{"compound": "Fe5Ir4", "space_group": "I4/mmm", "system": "+3.6% [110]/[001] shear strain", "method": "PET-OMat-S (machine-learned potential)", "remark": "not the ground state", "strain energy [meV per atom]": 6.863, "shear stress component [GPa]": 4.689}
{"compound": "Bi2Sb4SeTe8", "space_group": "P3m1", "system": "+6.75% [1-100]/[11-20] shear strain", "method": "r2SCAN+D3(BJ)", "strain energy [meV per atom]": 12.50, "shear stress component [GPa]": 1.780}
{"compound": "Cd2HfO6Ti", "space_group": "R3", "system": "uniaxially strained by -1.5% along [0001]", "method": "HSE06", "lattice parameter a [Å]": 5.393, "lattice parameter c [Å]": 14.75, "density ρ [g/cm^3]": 7.338, "average nearest-neighbor distance [Å]": 2.013, "minimum distance from Hf to its nearest neighbors [Å]": 2.016, "longest Hf bond length in the first coordination shell [Å]": 2.140}
{"compound": "OPt3Zr", "space_group": "Pm-3m", "method": "r²SCAN", "calculated band gap [eV]": 0.00}
{"compound": "CsRbK2Pt2Te4", "space_group": "C2", "system": "+1% biaxial strain in the (010) plane", "method": "PBEsol", "average volume per atom [Å³ per atom]": 34.4}
{"compound": "AuSbZn", "space_group": "P63mc", "system": "(0001) in-plane biaxial strain of +1.5%", "method": "PBEsol", "average volume per atom [Å³ per atom]": 21.7}
{"compound": "Co3Cu2Ru2", "space_group": "C2/m", "method": "PBEsol", "ΔEf [eV per atom]": 0.19}
{"compound": "Al2BaO6Sn", "space_group": "P4/mmm", "method": "HSE06", "remark": "doubtful: it includes the strain energy of another functional's geometry", "ΔEf [eV per atom]": -2.28}
{"compound": "CuS4Zn3", "space_group": "P-43m", "system": "uniaxially strained by +1% along [111]", "method": "SevenNet-0 (machine-learned potential)", "average volume per atom [Å³ per atom]": 19.9}
{"compound": "In2O3", "space_group": "Pbcn", "method": "LDA", "average volume per atom [Å³ per atom]": 12.2, "measured": "In2O3 (R-3c): volume 12.61 Å³/atom (diffraction)"}
{"compound": "NbNi2Si2Ta", "space_group": "Pmn21", "method": "r²SCAN", "electronic density of states near the Fermi level (within about 0.4 eV) [states/eV per atom]": 0.562}
{"compound": "AlAsInP", "space_group": "P3m1", "method": "r²SCAN", "average volume per atom [Å³ per atom]": 24.2}